{"compound": "GaBNAs", "space_group": "#156", "system": "on the lattice of AlBNAs", "method": "PW91", "density of states within about 0.2 eV of the Fermi level [states/eV per atom]": 0.209}
{"compound": "stannic sulfide", "system": "2D sheet", "method": "PBE0@PBE", "electron affinity [eV]": 4.48}
{"compound": "CSi2", "space_group": "Cm", "method": "DFT (PBEsol)", "mean distance from the C site to its 4 nearest neighbours [Å]": 1.903}
{"compound": "FeMg₃Si₂O₈", "space_group": "#26", "system": "+1% biaxial strain in the (001) plane", "method": "DFT (PBEsol)", "net moment [μB/atom]": 0.29}
{"compound": "Mg2Cd2S3Se", "space_group": "Cmmm", "system": "+1% biaxial strain in the (010) plane", "method": "PBEsol+D3(BJ)", "volume [Å³/atom]": 19.1}
{"compound": "CdLiC₁₂", "space_group": "#191", "method": "DFT (PBE)", "remark": "doubtful", "density [g/cm³]": 2.256, "lattice constant c [Å]": 12.14, "mean distance from the Cd site to its 12 nearest neighbours [Å]": 4.349}
{"compound": "GaCo₂LiO₄", "space_group": "#12", "system": "at 8 GPa", "method": "PET-OMAD-S (machine-learned potential)", "volume [Å³/atom]": 9.0}
{"compound": "strontium hafnium oxide", "space_group": "#127", "method": "DFT (PBE)", "energy relative to the I4/mcm structure [meV/atom]": 6.32}
{"compound": "PtNbSe₄", "space_group": "#10", "method": "rev-vdW-DF2", "density of states within about 0.2 eV of the Fermi level [states/eV per atom]": 0.563}
{"compound": "NbRuSr₂O₆", "space_group": "#123", "method": "MACE-MPA-0 (machine-learned potential)", "bulk modulus [GPa]": 158}
{"compound": "Zn₃MgO₄", "space_group": "#6", "system": "-0.75% biaxial strain in the (010) plane", "method": "PET-OMAD-S (machine-learned potential)", "volume [Å³/atom]": 11.7}
{"compound": "Cu₃Co₃VNb", "space_group": "#115", "method": "SevenNet-l3i5 (machine-learned potential)", "lowest optical phonon at the zone centre (negative if imaginary) [cm⁻¹]": 72.16}
{"compound": "ZnCu₇", "space_group": "#10", "method": "MACE-MPA-0 (machine-learned potential)", "remark": "without LO-TO splitting", "top optical phonon [cm-1]": 233}
{"compound": "CdZn3S4", "space_group": "P3m1", "method": "DFT (PBE)", "volume [Å³/atom]": 21.6}
{"compound": "purple plague (gold dialuminide)", "system": "-0.5% uniaxial strain along [111]", "method": "PET-OMAD-S (machine-learned potential)", "energy relative to the unstrained cell [meV/atom]": 0.197, "uniaxial stress, positive in tension [GPa]": -0.671}
{"compound": "ZnGeN2", "space_group": "R-3m", "method": "HSE06@PBE", "computed band gap [eV]": 1.81, "measured": "ZnGeN2 (Pna21): band gap 3.2 eV"}
{"compound": "MnNa₄N₂S", "space_group": "#123", "system": "at 4.5 GPa", "method": "SevenNet-l3i5 (machine-learned potential)", "volume [Å³/atom]": 14.4}
{"compound": "SnCdTe₂", "space_group": "#187", "method": "optB88-vdW", "volume [Å³/atom]": 41.3}
{"compound": "zinc(II) chloride", "space_group": "#166", "method": "r2SCAN+D3(BJ)-ATM", "volume [Å³/atom]": 21.2, "measured": "ZnCl2 (P21/c): volume 25.33 Å³/atom (diffraction)"}
{"compound": "In2PSb", "space_group": "R3m", "system": "-0.75% uniaxial strain along [0001]", "method": "DFT (PBEsol)", "density of states within about 0.2 eV of the Fermi level [states/eV per atom]": 0.046, "energy relative to the unstrained cell [meV/atom]": 0.563, "uniaxial stress, positive in tension [GPa]": -0.645}
{"compound": "gallium monophosphide", "space_group": "#166", "system": "+3.6% biaxial strain in the (0001) plane, other dimensions held", "method": "DFT (PBEsol)", "remark": "doubtful", "mean electronic relative permittivity": 13.31, "long-wavelength refractive index (mean over directions)": 3.648, "measured": "unstrained GaP (F-43m): refractive index 3.36 (at 640 nm); unstrained GaP (cubic, F-43m): electronic permittivity 9.1"}
{"compound": "NdS", "space_group": "Fm-3m", "method": "PBE+U", "volume [Å³/atom]": 23.7, "measured": "volume 23.16 Å³/atom (diffraction)"}
{"compound": "AlGaAsSb", "space_group": "#25", "system": "+2% uniaxial strain along [100], other dimensions held", "method": "DFT (PBE)", "mean distance to the nearest neighbour [Å]": 2.579, "shortest distance from Al to its first shell of neighbours [Å]": 2.549, "longest distance from Al to its first shell of neighbours [Å]": 2.664}
{"compound": "Pb4HgSeTe4", "space_group": "R3m", "method": "GFN1-xTB (tight binding)", "volume [Å³/atom]": 28.7}